Within PBE, Zr₆NiZn (Pm3̄) is found to have a DOS within ~0.2 eV of E_F of 1.289 states/eV per atom.

Co₂ZrSi₂ (I4/mmm) was studied in SevenNet-l3i5 (machine-learned potential), where its V/N equals 13.6 Å³ per atom.

Sr₂AlNbO₆ (strontium aluminum niobate) (P4/mmm) ((100)-plane biaxial strain: -3%) was studied in PBEsol (remark: doubtful), where its electron effective mass m* equals 0.39 m0.

NiV₂O₆ (nickel metavanadate) (P1̄) was studied in vdW-DF-C09 (remark: doubtful: it includes the strain energy of another functional's geometry), where its ΔE_f equals -2.22 eV per atom.

sellaite (magnesium fluoride) ((001)-plane biaxial strain: +1.6%) was studied in PBE, where its V/N equals 11.5 Å³ per atom. As measured, unstrained MgF2 (P42/mnm) has a volume of 10.73 Å³/atom (diffraction).

Within PBEsol, PbTiO2Te (Pmm2) is found to have a crystal density of 6.860 g/cc, a mean nearest-neighbour (NN) spacing of 2.234 Å, a length of lattice vector a of 3.705 Å, a b-axis length of 5.044 Å, a c lattice constant of 5.370 Å and an average of the 2 shortest interatomic distances from the Te site of 2.767 Å.

Within r2SCAN, Sr₂ZrTiO₆ (P4/mcc) (remark: doubtful: it includes the strain energy of another functional's geometry) is found to have an E − E(I4/m ordering) of 13.90 meV per atom.

Within r²SCAN+D3(BJ)-ATM, Ta₂Nb₃P₅ (R3̄m) is found to have a calculated energy band gap of 0.00 eV.

CuFeMnO₄ (Imma) was studied in PBE, where its DOS within ~0.4 eV of E_F equals 0.622 states/eV per atom, its electron spin polarization in an energy window around E_F equals -31.93 % and its largest atomic spin magnetic moment equals 2.788 μ_B.

AlN (aluminum nitride) was studied in CHGNet 0.3.0 (machine-learned potential), where its V/N equals 10.6 Å³ per atom. Experimentally, AlN (P63mc) has a volume of 10.43 Å³/atom (diffraction).

Within PBE, a two-dimensional structure of PtTa₂S₄Se₂ is found to have a DOS within ~0.2 eV of E_F of 0.160 states/eV per atom.

Within PBE, TaN (tantalum nitride) (F4̄3m) (at the lattice parameters of HfN) is found to have a DOS within ~0.2 eV of E_F of 0.713 states/eV per atom and an average electron speed at the Fermi level of 3.587 10⁵ m/s.

Within PBE, PbSnO₃ (lead metastannate) (Amm2) is found to have a calculated energy band gap of 0.85 eV. In experiments on PbSnO3 (Fd-3m), the band gap is 2.8 eV (powder, UV-vis diffuse reflectance).

β-silicon nitride ((0001)-plane biaxial strain: -1.6%) was studied in PBEsol, where its static relative permittivity equals 8.2. In the lab, unstrained Si3N4 (β, P63/m) shows a static permittivity of 7.9 (ceramic, 298 K).

CdHgS₂ (P4̄m2) was studied in Stillinger-Weber (force field) (remark: without LO-TO splitting), where its ω_max(Γ) equals 368 cm⁻¹.

Within PET-OMat-S+D3(BJ) (machine-learned potential), LuCuAsI (P3m1) is found to have a ΔE_f of -0.55 eV per atom.

Within LDA, HfZrMoN₃ (P3m1) ((0001)-plane biaxial strain: -2.4%) is found to have a V/N of 10.4 Å³ per atom.

Within PBEsol, PbZrO₂Se (P4/mmm) is found to have a hole effective mass (harmonic mean over directions) of 0.169 m0.

CaGe₂O₅ (P1̄) (+3% [010] uniaxial strain) was studied in r2SCAN, where its electron effective mass m* equals 0.35 m0.

KTaO3 (Pm-3m) (+1.5% uniaxial strain along [110]) was studied in PBEsol, where its crystal density equals 6.957 g/cc, its mean nearest-neighbour (NN) spacing equals 2.159 Å, its minimum first-shell coordination distance d_min of O equals 1.992 Å, its maximum first-shell bond length around oxygen equals 2.004 Å and its average transverse strain equals -0.388 %. As measured, unstrained KTaO3 (perovskite, Pm-3m) has a density of 6.97 g/cm³.

CuAuBr₂ (P3m1) was studied in PBE+D3(BJ), where its V/N equals 22.9 Å³ per atom.

HfSSe (P3m1) (+1% biaxial strain in the (0001) plane) was studied in PBE+D3(BJ), where its wavenumber of the lowest-lying optical phonon at the Brillouin zone centre (negative if imaginary) equals 111.4 cm⁻¹.

pirquitasite (silver zinc tin sulfide) (I4̄) was studied in LDA, where its total energy with respect to the Pmn21 structure equals -13.34 meV per atom.

Cd4Zn2S3Se3 (P3m1) was studied in Stillinger-Weber (force field), where its single-crystal elastic constant C44 equals 33.80 GPa, its polycrystalline Poisson's ratio ν (Hill average) equals 0.262, its longitudinal wave velocity of the polycrystalline aggregate equals 4.701 km s⁻¹, its polycrystalline transverse sound velocity equals 2.669 km s⁻¹ and its Debye temperature Θ_D from the average sound velocity equals 304.1 K.